formula  space group  system  method  remark  result  experiment
V3CN2  Amm2  on the lattice of Ta3CN2  HSE06  -  theoretical band gap 0.00 eV  -
AuZn3  Pm-3m  -  r2SCAN  -  lowest optical phonon frequency at Γ (imaginary shown as negative) 79.58 cm^-1  -
PbTa$_2$  I4/mmm  -3.6% biaxial strain in the (110) plane  r2SCAN  -  (110) out-of-plane strain 2.387 %  -
YSc5AlN7  R3m  -3% uniaxial strain along [1-100]  PBEsol  -  lowest optical phonon frequency at Γ (imaginary shown as negative) 86.09 cm^-1  -
AlB2-type HfB2  P6/mmm  -1.5% uniaxial strain along [11-20]  TM  -  volume 9.6 Å3/atom  unstrained HfB2 (P6/mmm): volume 9.90 Å³/atom (diffraction)
LaSSeTl  P$\bar{6}$m2  -  SevenNet-l3i5 (machine-learned potential)  -  bulk elastic modulus 37 GPa  -
CaPd$_3$Sc$_2$  P4/mmm  -  TM  -  formation enthalpy -0.73 eV per atom  -
monoclinic LuY2La3Sb3P3  Cm  -  PBEsol  -  bulk elastic modulus 72 GPa  -
ilmenite cobalt(II) titanate  -  -  PBEsol  -  lowest optical phonon frequency at Γ (imaginary shown as negative) 118.0 cm^-1  -
In$_2$Ni  Fm$\bar{3}$m  -  OFR2  -  volume 19.2 Å3/atom  -
InLiMn$_2$Sn$_2$  Imma  -  MACE-MPA-0 (machine-learned potential)  -  elastic Debye temperature θ$_D$ 182.7 K  -
Al$_2$As$_3$In$_3$Sb$_2$  R3m  -  r2SCAN  without LO-TO splitting  ω$_{max}$(Γ) 359 cm^-1  -
Cu$_4$Si  I4/m  -  PET-MAD-S 1.6 (machine-learned potential)  without LO-TO splitting  ω$_{max}$(Γ) 274 cm^-1  -
Lu2IrNi3  R-3m  -  r2SCAN  -  D$_{calc}$ 13.18 g cm⁻³; mean nearest-neighbour distance 2.637 Å; a 4.952 Å; cell parameter along the c axis 12.78 Å; average distance from the Lu site to its 16 nearest neighbors 2.989 Å  -
AuCl$_6$Zr  P$\bar{1}$  -  PBEsol  doubtful: it includes the strain energy of another functional's geometry  formation enthalpy -1.18 eV per atom  -
Li3BiS4  I-42m  -  TM  -  conduction-band effective mass 0.76 m0  -
AgAl$_3$As$_2$Se$_2$  P$\bar{4}$m2  -  PBEsol  -  elastic Debye temperature θ$_D$ 282.4 K  -
bcc tungsten  -  +1% uniaxial strain along [111]  PBEsol  -  room-temperature resistivity 5.2 micro-ohm cm  unstrained W (body-centered cubic, Im-3m): resistivity 5.5 μΩ cm
AgTa$_2$  P4/nmm  -  EAM (force field)  doubtful: it relaxed to a cell whose proportions differ from the given one's by over 8%; without LO-TO splitting  ω$_{max}$(Γ) 153 cm^-1  -
Sr4GeTeI2  P2/m  +3% uniaxial strain along [100], other dimensions held  HISS  -  theoretical band gap 0.82 eV  -
TiNbSe  P4/nmm  -  vdW-DF3-opt2  -  volume 18.2 Å3/atom  -
BAs (boron arsenide)  R$\bar{3}$m  -  B3PW91  -  theoretical minimum direct band gap 3.251 eV  BAs (F-43m): smallest direct gap 4.12 eV (298 K, ellipsometry)
CuTa  Cmcm  -  BEEF-vdW  -  volume 15.3 Å3/atom  -
Sn$_2$TaV  I4mm  -  PBEsol  -  electronic density of states near the Fermi level (within about 0.2 eV) 0.848 states/eV per atom; average electron speed at the Fermi level 3.145 10⁵ m/s; Voigt–Reuss–Hill shear modulus 47.60 GPa; Hill Young's modulus E$_H$ 125.0 GPa; elastic stiffness constant C$_{11}$ 158.9 GPa; elastic stiffness constant C$_{12}$ 90.11 GPa  -